First-principles data

Calculations on Sr2MgMn2Bi2O2 [I4/mmm] (u: 5.7, double counting: following, kelvin: 600) with PBEsol+DMFT at 600 K with U = 5.7 eV, paramagnetic yield a paramagnet's gap by DMFT of 0.6 eV, a paramagnet's largest lasting local moment along one axis by DMFT of 4.7 μB and a largest instantaneous local moment along one axis by DMFT of 4.69 μB.

Calculations on tetragonal BaSrRu$_{2}$O$_{6}$ [I4/mmm] (double counting: following, kelvin: 600) with PBEsol+DMFT at 600 K, paramagnetic yield a paramagnet's gap by DMFT of 0.0 eV, a mass enhancement by DMFT of 2.4, an electronic heat capacity coefficient γ by DMFT, per formula unit of 74.0 mJ/(mol K²), a paramagnet's largest lasting local moment along one axis by DMFT of 1.1 μB and a largest instantaneous local moment along one axis by DMFT of 1.82 μB.

Calculations on tetragonal Hf$_{2}$Co$_{5}$NiB$_{2}$ [P4/mbm] (double counting: fixed, kelvin: 600) with PBEsol+DMFT at 600 K with a fixed double counting, paramagnetic yield a paramagnet's gap by DMFT of 0.0 eV, a mass enhancement by DMFT of 1.6, an electronic heat capacity coefficient γ by DMFT, per formula unit of 39.2 mJ/(mol K²), a paramagnet's largest lasting local moment along one axis by DMFT of 0.3 μB and a largest instantaneous local moment along one axis by DMFT of 1.45 μB.

With PBEsol+DMFT at 600 K with a fixed double counting, paramagnetic, we obtain for tetragonal ThCo$_{2}$Sn$_{2}$ [P4/nmm] a paramagnet's gap by DMFT of 0.0 eV, a mass enhancement by DMFT of 1.5, an electronic heat capacity coefficient γ by DMFT, per formula unit of 21.7 mJ/(mol K²), a largest instantaneous local moment along one axis by DMFT of 1.47 μB and a paramagnet's largest lasting local moment along one axis by DMFT of 0.5 μB.

Calculations on tetragonal ScVH$_{4}$ [P4/mmm] (double counting: fixed, kelvin: 600) with PBEsol+DMFT at 600 K with a fixed double counting, paramagnetic yield a paramagnet's gap by DMFT of 0.0 eV, a mass enhancement by DMFT of 1.9, an electronic heat capacity coefficient γ by DMFT, per formula unit of 14.5 mJ/(mol K²), a paramagnet's largest lasting local moment along one axis by DMFT of 0.9 μB and a largest instantaneous local moment along one axis by DMFT of 2.03 μB.

With PBEsol+DMFT at 600 K with a fixed double counting, paramagnetic, we obtain for Sr3YV2O8 [P4mm] (double counting: fixed, kelvin: 600) a paramagnet's gap by DMFT of 0.0 eV, a mass enhancement by DMFT of 3.0, an electronic heat capacity coefficient γ by DMFT, per formula unit of 70.9 mJ/(mol K²), a paramagnet's largest lasting local moment along one axis by DMFT of 1.3 μB and a largest instantaneous local moment along one axis by DMFT of 1.86 μB.

With PBEsol+DMFT at 600 K with a fixed double counting, paramagnetic, we obtain for cubic ScCo$_{5}$ [F$\bar{4}$3m] (double counting: fixed, kelvin: 600) a paramagnet's gap by DMFT of 0.0 eV, a paramagnet's largest lasting local moment along one axis by DMFT of 1.5 μB and a largest instantaneous local moment along one axis by DMFT of 1.81 μB.

With PBEsol+DMFT at 600 K with U = 4 eV, paramagnetic, we obtain for triclinic MnMoCl$_{6}$ [P1] (u: 4.0, double counting: following, kelvin: 600) a paramagnet's gap by DMFT of 0.0 eV, a paramagnet's largest lasting local moment along one axis by DMFT of 4.8 μB and a largest instantaneous local moment along one axis by DMFT of 4.80 μB.

With PBEsol+DMFT at 600 K, paramagnetic, we obtain for tetragonal LiCoSeCl [P4/nmm] (double counting: following, kelvin: 600) a paramagnet's gap by DMFT of 0.0 eV, a mass enhancement by DMFT of 1.5, an electronic heat capacity coefficient γ by DMFT, per formula unit of 10.9 mJ/(mol K²), a paramagnet's largest lasting local moment along one axis by DMFT of 0.4 μB and a largest instantaneous local moment along one axis by DMFT of 1.58 μB.

With PBEsol+DMFT at 600 K with a fixed double counting, paramagnetic, we obtain for orthorhombic RbMnCoH$_{6}$ [Imma] (double counting: fixed, kelvin: 600) a paramagnet's gap by DMFT of 0.0 eV, a paramagnet's largest lasting local moment along one axis by DMFT of 3.8 μB and a largest instantaneous local moment along one axis by DMFT of 3.94 μB.

With PBEsol+DMFT at 600 K with a fixed double counting, paramagnetic, we obtain for VO2 [P21/c] (double counting: fixed, kelvin: 600) a paramagnet's gap by DMFT of 0.0 eV, a mass enhancement by DMFT of 2.4, an electronic heat capacity coefficient γ by DMFT, per formula unit of 24.9 mJ/(mol K²), a paramagnet's largest lasting local moment along one axis by DMFT of 1.0 μB and a largest instantaneous local moment along one axis by DMFT of 1.71 μB. In the lab, VO2 (monoclinic M1, P21/c) shows a band gap of 0.6 eV.

Calculations on tetragonal Mn$_{4}$Co$_{4}$N [I4/mmm] (double counting: fixed, kelvin: 600) with PBEsol+DMFT at 600 K with a fixed double counting, paramagnetic yield a paramagnet's gap by DMFT of 0.0 eV, a paramagnet's largest lasting local moment along one axis by DMFT of 3.3 μB and a largest instantaneous local moment along one axis by DMFT of 3.49 μB.

Calculations on rhombohedral Fe$_{4}$Pt [R$\bar{3}$m] (double counting: fixed, kelvin: 600) with PBEsol+DMFT at 600 K with a fixed double counting, paramagnetic yield a paramagnet's gap by DMFT of 0.0 eV, a paramagnet's largest lasting local moment along one axis by DMFT of 2.4 μB and a largest instantaneous local moment along one axis by DMFT of 2.66 μB.

Calculations on tetragonal Ba$_{2}$RuO$_{3}$(BO$_{3}$) [P4bm] (double counting: following, kelvin: 600) with PBEsol+DMFT at 600 K, paramagnetic yield a paramagnet's gap by DMFT of 0.0 eV, a paramagnet's largest lasting local moment along one axis by DMFT of 2.0 μB and a largest instantaneous local moment along one axis by DMFT of 2.44 μB.

With PBEsol+DMFT at 600 K, paramagnetic, we obtain for Ta3Mn8Al5 [I4/mmm] (double counting: following, kelvin: 600) a paramagnet's gap by DMFT of 0.0 eV, a mass enhancement by DMFT of 3.5, an electronic heat capacity coefficient γ by DMFT, per formula unit of 263.1 mJ/(mol K²), a paramagnet's largest lasting local moment along one axis by DMFT of 1.7 μB and a largest instantaneous local moment along one axis by DMFT of 2.54 μB.

Calculations on MnPdF4 [Pmn21] (double counting: following, kelvin: 600) with PBEsol+DMFT at 600 K, paramagnetic yield a paramagnet's gap by DMFT of 4.1 eV, a paramagnet's largest lasting local moment along one axis by DMFT of 4.9 μB and a largest instantaneous local moment along one axis by DMFT of 4.92 μB.